Calculated properties

We ran PBEsol on CaHfSiO5 (space group C2/c) (remark: without LO-TO splitting) and found that its highest optical phonon frequency at Γ is 961 cm⁻¹.
We ran rVV10 on N3SO2F (space group Cc) (under 1.5 GPa pressure) (remark: without LO-TO splitting) and found that its highest optical phonon frequency at Γ is 2175 cm⁻¹.
When CaMnSi2O6 (space group R-3) (-2% uniaxial strain along [11-20]) is calculated with SevenNet-l3i5 (machine-learned potential) (remark: without LO-TO splitting), the highest optical phonon frequency at Γ is 1065 cm⁻¹.
When Al4N3P (space group Pm) (ε_biax = +3% in the (001) plane) is calculated with PBEsol (remark: without LO-TO splitting), the highest optical phonon frequency at Γ is 681 cm⁻¹.
When LaIrZn (space group P-6m2) is calculated with HSE06 (remark: without LO-TO splitting), the highest optical phonon frequency at Γ is 212 cm⁻¹.
When Al2CO (space group R-3m) (ε_biax = +3% in the (11-20) plane) is calculated with r²SCAN (remark: without LO-TO splitting), the highest optical phonon frequency at Γ is 740 cm⁻¹.
We ran PET-OMat-S+D3(BJ) (machine-learned potential) on ZrSiC2 (space group P3m1) (at 2.5 GPa) (remark: without LO-TO splitting) and found that its highest optical phonon frequency at Γ is 796 cm⁻¹.
When chalcopyrite AgTlSe2 (space group I-42d) is calculated with PET-OMAD-S (machine-learned potential) (remark: without LO-TO splitting), the highest optical phonon frequency at Γ is 177 cm⁻¹.
As measured, Y2O3 (Ia-3) has a highest zone-centre phonon of 592 cm⁻¹ (powder, Raman). We ran PBEsol on A-type Y2O3 (space group P-3m1) (remark: without LO-TO splitting) and found that its highest optical phonon frequency at Γ is 504 cm⁻¹.
We ran SevenNet-l3i5 (machine-learned potential) on MoPdNi2Ge2 (space group P4mm) (remark: without LO-TO splitting) and found that its highest optical phonon frequency at Γ is 278 cm⁻¹.
We ran HISS on YSc3In2N6 (space group P3m1) (remark: without LO-TO splitting) and found that its highest optical phonon frequency at Γ is 688 cm⁻¹.
When Na2CdCl4 (space group Cmmm) is calculated with PBEsol (remark: without LO-TO splitting), the highest optical phonon frequency at Γ is 220 cm⁻¹.
We ran PBEsol on ZrCoZn (space group Cmcm) (+1.6% uniaxial strain along [001], other dimensions held) (remark: without LO-TO splitting) and found that its highest optical phonon frequency at Γ is 253 cm⁻¹.
When HfSn2Te6 (space group P-3m1) (ε_biax = -1% in the (0001) plane) is calculated with rVV10 (remark: without LO-TO splitting), the highest optical phonon frequency at Γ is 163 cm⁻¹.
We ran PBEsol on K4SiCN4 (space group C2/m) (remark: without LO-TO splitting) and found that its highest optical phonon frequency at Γ is 1943 cm⁻¹.
When Cd2SiS4 (space group I-42m) is calculated with r²SCAN+D3(BJ)-ATM (remark: without LO-TO splitting), the highest optical phonon frequency at Γ is 534 cm⁻¹.
We ran PBEsol on L12 VPd3 ((111) biaxial strain, ε∥ = +2.4%, ε⊥ = 0) (remark: not the ground state; without LO-TO splitting) and found that its highest optical phonon frequency at Γ is 205 cm⁻¹.
We ran PBEsol on AgZn2GaSe4 (space group I-42m) (-1.2% uniaxial strain along [110]) (remark: without LO-TO splitting) and found that its highest optical phonon frequency at Γ is 249 cm⁻¹.
When Zr2Co2FeNi (space group C2/m) is calculated with PBEsol (remark: without LO-TO splitting), the highest optical phonon frequency at Γ is 320 cm⁻¹.
We ran r²SCAN on ordered Ga0.2Al0.8As0.2Sb0.8 (space group R3m) ((0001) biaxial strain, ε∥ = +3%, ε⊥ = 0) (remark: without LO-TO splitting) and found that its highest optical phonon frequency at Γ is 346 cm⁻¹.
We ran r²SCAN on PtCu2Al (space group P4/mmm) (remark: without LO-TO splitting) and found that its highest optical phonon frequency at Γ is 280 cm⁻¹.
When V6Nb (space group R-3) is calculated with MACE-MPA-0 (machine-learned potential) (remark: without LO-TO splitting), the highest optical phonon frequency at Γ is 216 cm⁻¹.
We ran HSE06 on WAlO4 (space group Cmmm) (ε_biax = +2.4% in the (010) plane) (remark: without LO-TO splitting) and found that its highest optical phonon frequency at Γ is 854 cm⁻¹.
When BaAlGaSe4 (space group Ama2) (+3% uniaxial deformation along [001], cell otherwise fixed) is calculated with PBEsol (remark: without LO-TO splitting), the highest optical phonon frequency at Γ is 373 cm⁻¹.